Calculations on Zn4Se3Te (Cm, monoclinic) (+3% uniaxial deformation along [010], cell otherwise fixed) with HSE06@PBE yield a calculated band-gap energy of 1.65 eV.

Calculations on B2NAs (P-6m2) with GW (G0W0@PBE) yield a calculated band-gap energy of 0.59 eV.

With DFT (PBEsol), we obtain for ZrC (F-43m, cubic) (using the TiC cell parameters) (remark: doubtful: the gap is so narrow that the bands may be crossed or inverted) a calculated band-gap energy of 0.11 eV.

Calculations on InGaO3 (R32, rhombohedral) with HSEsol yield a calculated band-gap energy of 3.29 eV. Measurements on InGaO3 (β-Ga2O3 type, C2/m) find a band gap of 3.3 eV (approximate).

With r2SCAN meta-GGA, we obtain for CuGeSb2S5 (P3m1, trigonal) (+0.5% isotropic strain within the (0001) plane) a calculated band-gap energy of 0.00 eV.

Calculations on NiAl7 (P-6m2, hexagonal) (+0.75% isotropic strain within the (0001) plane) with BLYP yield a calculated band-gap energy of 0.00 eV.

Calculations on GeSiO4 (P63, hexagonal) (-1% isotropic strain within the (0001) plane) with HSE06@PBE yield a calculated band-gap energy of 6.15 eV.

With HSE06@PBE, we obtain for LiAgTa2O6 (R32) (+3% biaxial strain in the (0001) plane, other dimensions held) a calculated band-gap energy of 3.95 eV.

Calculations on GaAlN2 (P3m1, trigonal) with GLLB-SC yield a calculated band-gap energy of 4.21 eV.

With GW (G0W0@PBE), we obtain for beta-GaSe (P63/mmc, hexagonal) ([1-100]–[0001] shear strain: +3.38%) a calculated band-gap energy of 1.78 eV. Experiment gives unstrained GaSe (P63/mmc) a band gap of 2.0 eV.

With GW (G0W0@PBE), we obtain for PbF4 (I4/mmm, tetragonal) a calculated band-gap energy of 3.65 eV.

Calculations on AgCuCoSn (F-43m) (at 2.5 GPa) with r2SCAN meta-GGA yield a calculated band-gap energy of 0.00 eV.

With DFT (PBE), we obtain for Na3Ag2Cl5 (C2/m, monoclinic) (+1.5% uniaxial deformation along [001], cell otherwise fixed) a calculated band-gap energy of 2.46 eV.

Calculations on LiNbO3-type ZnGeO3 (-1% isotropic strain within the (0001) plane) with PBE+D3 yield a calculated band-gap energy of 1.26 eV.

With DFT (PBE), we obtain for CoZr3Ni2Si3 (P3m1, trigonal) (-1% isotropic strain within the (0001) plane) a calculated band-gap energy of 0.00 eV.

Calculations on Al2CO (P-6m2, hexagonal) with HSE06 hybrid DFT yield a calculated band-gap energy of 3.17 eV.

With PBE0, we obtain for 2H-WSe2 (P63/mmc) (+1% uniaxial strain along [11-20]) a calculated band-gap energy of 2.00 eV. In the lab, unstrained WSe2 (layered bulk crystal, P63/mmc) shows a band gap of 1.32 eV (scanning tunnelling spectroscopy).

Calculations on In3AlO6 (R3, rhombohedral) (+0.8% isotropic strain within the (0001) plane) with HSE06@PBE yield a calculated band-gap energy of 2.97 eV.

With PBE+D3(BJ), we obtain for MoWSe4 (P-6m2, hexagonal) a calculated band-gap energy of 0.78 eV. Experimentally, Mo0.5W0.5Se2 (monolayer, P63/mmc) has an optical gap of 1.57 eV (monolayer, 300 K, photoluminescence).

Calculations on HfZr4Se10 (R-3m, rhombohedral) with r2SCAN meta-GGA yield a calculated band-gap energy of 0.00 eV.

Calculations on CsCl-type SbIn (Pm-3m) with rev-vdW-DF2 yield a calculated band-gap energy of 0.00 eV. In experiments on SbIn (zincblende, F-43m), the band gap is 0.18 eV (298 K).

Calculations on CsBr (Fm-3m, cubic) (using the CsCl cell parameters) with DFT (PBEsol) yield a calculated band-gap energy of 4.63 eV. In experiments on unstrained CsBr (Pm-3m), the band gap is 7.3 eV.

Calculations on BaSrHf2O6 (P4/mmm, tetragonal) (under uniaxial strain of +2% in the [001] direction) with HSE06@PBE yield a calculated band-gap energy of 5.36 eV.

Calculations on Sr2HfSnO6 (P4/mmm) with DFT (PBE) yield a calculated band-gap energy of 2.60 eV.

With LDA+SOC, we obtain for GaBNAs (P3m1, trigonal) (under an applied pressure of 0.5 GPa) a calculated band-gap energy of 0.00 eV.

Calculations on Ge4SnSiN8 (R3m, rhombohedral) with HSE06+D3(BJ) yield a calculated band-gap energy of 2.81 eV.

Calculations on SrAl2HfO6 (R32, rhombohedral) (under an applied pressure of 8 GPa) with HSE06@PBE yield a calculated band-gap energy of 5.78 eV.

With PBE0@PBE, we obtain for Mo4SSe7 (Cm, monoclinic) (under an applied pressure of 3 GPa) a calculated band-gap energy of 1.60 eV.

Calculations on Cu8O3S (P-42m, tetragonal) with DFT (PBEsol) yield a calculated band-gap energy of 0.68 eV.

Calculations on Ga6Al2P7As (P3m1, trigonal) (+0.75% isotropic strain within the (0001) plane) with WC yield a calculated band-gap energy of 1.15 eV.

With LAK, we obtain for Rb2GeSe3 (C2/m, monoclinic) (+1.5% isotropic strain within the (001) plane) a calculated band-gap energy of 2.00 eV.

Calculations on a nanosheet of HSnPO3 (uniaxial ΔL/L0 = +1.5% along the in-plane direction orthogonal to a shortest lattice vector) with HSE06@PBE yield a calculated band-gap energy of 5.26 eV.